Computed values

Mg2AsN3 (Cmc21) (+3.38% shear strain between [100] and [001]) was studied in r2SCAN, where its threshold energy for strong absorption (10 per micrometer) equals 4.591 eV, its reflectance R at λ = 589 nm equals 13.92 %, its RI at 589 nm equals 2.190, its 589 nm extinction coefficient equals 0.000, its RI at 193 nm equals 2.591 and its 193 nm extinction coefficient equals 0.863.

Within rev-vdW-DF2, FNS (P-421c, No. 114) (pressurized to 3 GPa) is found to have a threshold energy for strong absorption (10 per micrometer) of 3.985 eV, a reflectance R at λ = 589 nm of 13.74 %, a RI at 589 nm of 2.178, a 589 nm extinction coefficient of 0.000, a RI at 193 nm of 1.894 and a 193 nm extinction coefficient of 0.587.

MgPb3Se2Te2 (Cmmm, No. 65) was studied in BEEF-vdW, where its threshold energy for strong absorption (10 per micrometer) equals 1.667 eV, its reflectance R at λ = 589 nm equals 56.87 %, its RI at 589 nm equals 6.127, its 589 nm extinction coefficient equals 2.455, its RI at 193 nm equals 1.409 and its 193 nm extinction coefficient equals 1.535.

chalcopyrite BCuSe2 (+1% biaxial strain in (100), no Poisson relaxation) was studied in HSE06, where its threshold energy for strong absorption (10 per micrometer) equals 3.572 eV, its reflectance R at λ = 589 nm equals 23.14 %, its RI at 589 nm equals 2.853, its 589 nm extinction coefficient equals 0.000, its RI at 193 nm equals 2.048 and its 193 nm extinction coefficient equals 1.601.

AlO2SY (P4mm, No. 99) (-2.4% equibiaxial strain in (001)) was studied in HSE06, where its threshold energy for strong absorption (10 per micrometer) equals 5.514 eV, its reflectance R at λ = 589 nm equals 12.18 %, its RI at 589 nm equals 2.072, its 589 nm extinction coefficient equals 0.000, its RI at 193 nm equals 2.800 and its 193 nm extinction coefficient equals 0.415.

Within r2SCAN, Cd5MgSTe5 (Pmm2, No. 25) is found to have a threshold energy for strong absorption (10 per micrometer) of 2.654 eV, a reflectance R at λ = 589 nm of 23.10 %, a RI at 589 nm of 2.825, a 589 nm extinction coefficient of 0.254, a RI at 193 nm of 1.841 and a 193 nm extinction coefficient of 2.198.

Within optPBE-vdW, BaO3Zr (I4/mcm, No. 140) is found to have a threshold energy for strong absorption (10 per micrometer) of 4.064 eV, a reflectance R at λ = 589 nm of 15.36 %, a RI at 589 nm of 2.289, a 589 nm extinction coefficient of 0.000, a RI at 193 nm of 1.770 and a 193 nm extinction coefficient of 1.569.

Within DD-RSH-CAM, BrI6Rb (R-3m, No. 166) is found to have a threshold energy for strong absorption (10 per micrometer) of 2.770 eV, a reflectance R at λ = 589 nm of 20.98 %, a RI at 193 nm of 1.675 and a 193 nm extinction coefficient of 0.098.

F6ITl (R-3m, No. 166) (using the CsIF6 cell parameters) was studied in r2SCAN, where its threshold energy for strong absorption (10 per micrometer) equals 4.112 eV, its reflectance R at λ = 589 nm equals 7.688 %, its RI at 589 nm equals 1.767, its 589 nm extinction coefficient equals 0.000, its RI at 193 nm equals 1.917 and its 193 nm extinction coefficient equals 0.211.

tetragonal BiBrO (P4/nmm, No. 129) (-4.5% equibiaxial strain in (001)) was studied in HSE06+D3, where its threshold energy for strong absorption (10 per micrometer) equals 4.755 eV, its reflectance R at λ = 589 nm equals 16.86 %, its RI at 589 nm equals 2.393, its 589 nm extinction coefficient equals 0.000, its RI at 193 nm equals 2.767 and its 193 nm extinction coefficient equals 1.802. As measured, BiBrO (layered BiBrO, P4/nmm) has a refractive index of 2.2 (nanostructure, at 1550 nm, in the basal plane, spectral ellipsometry).

Within TASK, MgCdPb2O4 (Pmm2) is found to have a threshold energy for strong absorption (10 per micrometer) of 3.288 eV, a reflectance R at λ = 589 nm of 14.01 %, a RI at 589 nm of 2.196, a 589 nm extinction coefficient of 0.000, a RI at 193 nm of 2.149 and a 193 nm extinction coefficient of 0.965.

Ba2GeO6Ti (P4/mmm, No. 123) (using the Ba2ZrGeO6 cell parameters) was studied in r2SCAN, where its threshold energy for strong absorption (10 per micrometer) equals 2.968 eV, its reflectance R at λ = 589 nm equals 19.28 %, its RI at 589 nm equals 2.565, its 589 nm extinction coefficient equals 0.000, its RI at 193 nm equals 2.164 and its 193 nm extinction coefficient equals 0.613.

Ba2ScBiPb2O9 (Cmmm) was studied in mTASK, where its threshold energy for strong absorption (10 per micrometer) equals 2.993 eV, its reflectance R at λ = 589 nm equals 18.39 %, its RI at 589 nm equals 2.501, its 589 nm extinction coefficient equals 0.032, its RI at 193 nm equals 1.799 and its 193 nm extinction coefficient equals 1.126.

ZnLuAlSe4 (I-4) (at 4 GPa) was studied in HSEsol, where its threshold energy for strong absorption (10 per micrometer) equals 3.303 eV, its reflectance R at λ = 589 nm equals 27.43 %, its RI at 589 nm equals 3.200, its 589 nm extinction coefficient equals 0.000, its RI at 193 nm equals 2.221 and its 193 nm extinction coefficient equals 2.262.

SiC (P3m1) (+0.75% shear strain between [11-20] and [0001]) was studied in mBJ, where its threshold energy for strong absorption (10 per micrometer) equals 5.571 eV, its reflectance R at λ = 589 nm equals 18.64 %, its RI at 589 nm equals 2.519, its 589 nm extinction coefficient equals 0.000, its RI at 193 nm equals 3.814 and its 193 nm extinction coefficient equals 0.720. When unstrained SiC (trigonal) is measured, the refractive index is 2.654 (293 K).

Within r2SCAN, GeO2 (Ama2, No. 40) is found to have a threshold energy for strong absorption (10 per micrometer) of 5.242 eV, a reflectance R at λ = 589 nm of 6.032 %, a RI at 589 nm of 1.651, a 589 nm extinction coefficient of 0.000 and a RI at 193 nm of 1.926. In experiments on GeO2 (amorphous), the refractive index is 1.607 (at 589 nm).

Within PBEsol, AgAlBaF6 (P312, No. 149) (pressurized to 3 GPa) is found to have a threshold energy for strong absorption (10 per micrometer) of 6.325 eV, a reflectance R at λ = 589 nm of 4.706 %, a RI at 589 nm of 1.554, a 589 nm extinction coefficient of 0.000, a RI at 193 nm of 1.891 and a 193 nm extinction coefficient of 0.206.

Ge2HfO8Ti (I-4, No. 82) (+0.8% equibiaxial strain in (001)) was studied in HSE06, where its threshold energy for strong absorption (10 per micrometer) equals 4.321 eV, its reflectance R at λ = 589 nm equals 13.79 %, its RI at 589 nm equals 2.182, its 589 nm extinction coefficient equals 0.000, its RI at 193 nm equals 2.521 and its 193 nm extinction coefficient equals 0.875.

K2NiF4-type Ca2GeO4 (I4/mmm) was studied in PBEsol, where its threshold energy for strong absorption (10 per micrometer) equals 4.716 eV, its reflectance R at λ = 589 nm equals 12.27 %, its RI at 589 nm equals 2.078, its 589 nm extinction coefficient equals 0.000, its RI at 193 nm equals 2.466 and its 193 nm extinction coefficient equals 0.982.

Cl4Si (I-43m, No. 217) was studied in r²SCAN+D3(BJ), where its threshold energy for strong absorption (10 per micrometer) equals 7.008 eV, its reflectance R at λ = 589 nm equals 5.738 %, its RI at 589 nm equals 1.630, its 589 nm extinction coefficient equals 0.000, its RI at 193 nm equals 1.962 and its 193 nm extinction coefficient equals 0.000.

Mg2S4Si (P-3m1, No. 164) was studied in HSE06, where its threshold energy for strong absorption (10 per micrometer) equals 5.167 eV, its reflectance R at λ = 589 nm equals 14.63 %, its RI at 589 nm equals 2.239, its 589 nm extinction coefficient equals 0.000, its RI at 193 nm equals 3.035 and its 193 nm extinction coefficient equals 0.976.

Ba2Bi2O7 (C2/m, No. 12) was studied in r2SCAN, where its threshold energy for strong absorption (10 per micrometer) equals 2.132 eV, its reflectance R at λ = 589 nm equals 20.54 %, its RI at 589 nm equals 2.580, its 589 nm extinction coefficient equals 0.413, its RI at 193 nm equals 1.692 and its 193 nm extinction coefficient equals 0.406.

Within PBEsol, LaAlPAs (Cm) is found to have a threshold energy for strong absorption (10 per micrometer) of 1.345 eV, a reflectance R at λ = 589 nm of 41.99 %, a RI at 589 nm of 4.218, a 589 nm extinction coefficient of 1.363, a RI at 193 nm of 1.308 and a 193 nm extinction coefficient of 2.162.

Within HSE12, CoSiTa (F-43m, No. 216) is found to have a threshold energy for strong absorption (10 per micrometer) of 2.627 eV, a reflectance R at λ = 589 nm of 41.93 %, a RI at 589 nm of 4.675, a 589 nm extinction coefficient of 0.000, a RI at 193 nm of 2.149 and a 193 nm extinction coefficient of 2.682.